First-principles data

- trigonal AlAs3Bi3In5 (space group P3m1, no. 156): PET-MAD-S 1.6 (machine-learned potential) bulk modulus 45 GPa
- orthorhombic Ca3Lu2Rh6Y (space group Cmmm, no. 65): GGA-PBEsol density of states within about 0.4 eV of the Fermi level 0.381 states/eV per atom, shear modulus (Hill average) 42.51 GPa, Young's modulus (Hill average) 111.1 GPa, highest zone-centre vibration of the computed cell 243.1 cm⁻¹, energy of mixing from CaYRh2 and CaLuRh2 in the P4/mmm structure 1.191 meV/atom, Poisson's ratio (Hill average) 0.307
- rhombohedral Co4P4S3Se (space group R3, no. 146): GGA-PBEsol bulk modulus 172 GPa
- monoclinic MnO7P2Zn (space group C2, no. 5): r²SCAN hole mass (harmonic mean over directions) 1.751 m_e, shear modulus (Hill average) 49.63 GPa, Young's modulus (Hill average) 132.5 GPa, largest spin moment on one atom 4.388 μB, Poisson's ratio (Hill average) 0.335, longitudinal speed of sound in a polycrystal 7.059 km/s
- MgAgAs (space group P4/nmm): r2SCAN+rVV10 calculated band gap 0.00 eV
- monoclinic CSeTa2Te (space group Cm, no. 8): HSE06+D3(BJ) calculated band gap 0.00 eV
- tetragonal Al7Ba2Ge (space group P-4m2, no. 115): r²SCAN phonon-limited resistivity at 300 K 24.3 μΩ cm
- platinum: r²SCAN density of states within about 0.4 eV of the Fermi level 1.502 states/eV per atom
- Co2Si (space group Fm-3m), -1% biaxial strain in the (001) plane: HSE (remark: doubtful; without LO-TO splitting) highest zone-center phonon 440 cm⁻¹
- rhombohedral Al3InN5Sc (space group R3m, no. 160), -2.4% uniaxial strain along [0001]: GGA-PBEsol calculated band gap 1.73 eV
- tetragonal Cd2CuGaSe4 (space group I-4, no. 82), -1.2% biaxial strain in the (110) plane: SevenNet-l3i5 (machine-learned potential) lowest optical phonon at the zone centre (negative if imaginary) 46.81 cm⁻¹
- aluminium, -2.4% uniaxial strain along [111]: OFR2 density of states within about 0.2 eV of the Fermi level 0.368 states/eV per atom, mean Fermi velocity 14.69 10⁵ m/s, Drude plasma energy (mean over directions) 12.21 eV, Drude plasma energy (in the basal plane) 12.37 eV, Drude plasma energy (along c) 11.89 eV, resistivity times mean free path, ρλ (mean over directions) 5.191 10⁻¹⁶ Ω m²; vs observed: unstrained Al (Fm-3m): plasma energy = 15.2 eV (from fit of measured dielectric function to free-electron model, optical), plasma energy = 14.8 eV, plasma energy = 15.1 eV (Drude plasma energy), product of resistivity and mean free path = 7.6 10⁻¹⁶ Ω m² (single crystal, by Fuchs' model, residual resistivity against thickness)
- monoclinic Br6CsV (space group C2/m, no. 12): PET-OMat-S (machine-learned potential) formation energy -1.10 eV per atom
- K4Na2PAs (space group P-6m2), on the lattice of K4Na2PSb: HSE mean distance to the nearest neighbour 3.313 Å, mean distance from the As site to its 3 nearest neighbours 3.138 Å
- tetragonal Rh2TiV3 (space group P4mm, no. 99): optB88-vdW volume 14.0 Å³ per atom
- orthorhombic AlBaPd2 (space group Pmmn, no. 59): GGA-PBEsol shear modulus (Hill average) 20.94 GPa, Young's modulus (Hill average) 55.81 GPa, Poisson's ratio (Hill average) 0.333, longitudinal speed of sound in a polycrystal 3.512 km/s, transverse speed of sound in a polycrystal 1.758 km/s, elastic Debye temperature 206.1 K
- cubic CdCl6Cs2Sn (space group Fm-3m, no. 225): PET-OMat-S (machine-learned potential) (remark: without LO-TO splitting) highest zone-center phonon 251 cm⁻¹
- tetragonal CuHfPd2 (space group P4/mmm, no. 123): LDA (VWN) density of states within about 0.2 eV of the Fermi level 0.920 states/eV per atom, mean Fermi velocity 2.599 10⁵ m/s
- tetragonal Ag5CdSr (space group I-4m2, no. 119), on the lattice of SrAg5In: r²SCAN phonon-limited resistivity at 300 K 12.0 μΩ cm
- scheelite-type zirconium orthogermanate, +4.5% biaxial strain in the (001) plane, other dimensions held: r²SCAN calculated band gap 3.87 eV
- monoclinic Be2F5Rb (space group C2, no. 5), +4.5% shear strain between [010] and [100]: optB88-vdW calculated smallest direct gap 7.393 eV
- tetragonal As2Ni2Sr (space group I4/mmm, no. 139): PET-OMat-S (machine-learned potential) volume 17.9 Å³ per atom
- orthorhombic CoMo3 (space group Immm, no. 71): LDA density of states within about 0.2 eV of the Fermi level 1.242 states/eV per atom, mean Fermi velocity 2.977 10⁵ m/s, spin polarisation near the Fermi level -20.78 %, largest spin moment on one atom 0.891 μB
- monoclinic AlGaIn2P2Sb2 (space group Pm, no. 6): TM volume 26.7 Å³ per atom
- trigonal Al2C2Sr (space group P-3m1, no. 164): DD-r2SCANH calculated smallest direct gap 2.281 eV
- trigonal Ag2BaMgO8V2 (space group P-3, no. 147), +2.25% uniaxial strain along [1-100]: PET-OMAD-S (machine-learned potential) volume 13.4 Å³ per atom
- Ga2MoWO8F2 (space group P-4m2): HSE calculated band gap 4.84 eV
- monoclinic LaN2 (space group C2/c, no. 15): WC (remark: doubtful: it includes the strain energy of another functional's geometry) formation energy -1.24 eV per atom
- monoclinic AlAs5GaIn2Sb (space group Cm, no. 8): MACE-MPA-0 (machine-learned potential) highest zone-centre vibration of the computed cell 334.7 cm⁻¹
- orthorhombic BaBr2O4 (space group Ccce, no. 68): SevenNet-l3i5 (machine-learned potential) formation energy -0.81 eV per atom
- tetragonal Ag2MgS4Si (space group I-4, no. 82): PET-OMat-S (machine-learned potential) formation energy -0.67 eV per atom
- trigonal F6HgRbSc (space group P312, no. 149): r²SCAN (remark: doubtful) hole mass (harmonic mean over directions) 6.878 m_e